Simulation summary

Crystal  Space group  System  Theory  Remark  K0 [GPa]  experiment
BeCdHgSe₃  Cm  -  HSE06 hybrid DFT  -  58  -
PdSiS  Pca2₁  -  r2SCAN meta-GGA  -  126  -
La₂Pt₃Cd₃  Amm2  -  MACE-MPA-0 (machine-learned potential)  -  58  -
TiIr₂  Cmcm  -  SevenNet-0 (machine-learned potential)  doubtful: it relaxed to a cell whose proportions differ from the given one's by over 8%  283  -
Be₃Mg₃SeTe₅  P3m1  -  DFT (PBEsol)  -  47  -
cadmium orthosilicate  Pbam  -  DFT (PBEsol)  -  183  Cd2SiO4 (Fddd): bulk modulus = 119.2 GPa (single crystal, 298 K, single-crystal X-ray diffraction in a diamond-anvil cell to 9.51 GPa)
Mo₄Ag₃  Fmmm  -  MACE-MPA-0 (machine-learned potential)  -  174  -
Si₄CSn₃  R3m  -  SevenNet-0 (machine-learned potential)  -  55  -
BaHfS₄  C2/c  -  SevenNet-l3i5 (machine-learned potential)  -  25  -
Rh₂CoCuAl₄  R3̄m  -  PET-OMat-S (machine-learned potential)  -  164  -
Zn₂SnSiBi₄  I4̄  -  PET-OMAD-S (machine-learned potential)  -  43  -
Cu₇Pd₂  P3̄1m  -  PET-OMat-S (machine-learned potential)  -  149  -
CaY₂O₄  Fd3̄m  in the unit cell of CaLa₂O₄  MACE-MPA-0+D3(BJ) (machine-learned potential)  -  53  -
Cu₃AgAl₄O₈  R3̄m  -  r2SCAN meta-GGA  -  184  -
MgMn₅Se₆  P6̄2m  -  PET-OMat-S (machine-learned potential)  -  51  -
YAgAl  Imm2  -  PET-OMat-S (machine-learned potential)  -  73  -
CuNi  Pmma  -  DFT (PBEsol)  -  199  -
ScCu₂Zn  Pm3̄m  -  PET-OMAD-S (machine-learned potential)  -  104  -
Sc₆O₆SeS₂  P3̄1m  -  r2SCAN meta-GGA  -  145  -
Fe₇Mn  Pmmm  -  PET-OMat-S (machine-learned potential)  -  147  -
Hg₃ZnTe₄  Pc  -  MACE-MPA-0 (machine-learned potential)  -  36  -
C₅H₈S₃  C2/c  -  rVV10  -  12  -
LaIr₂  Fd3̄m  -  DFT (PBEsol)  -  195  -
LaAu₅  P6/mmm  -  PET-OMat-S (machine-learned potential)  -  105  -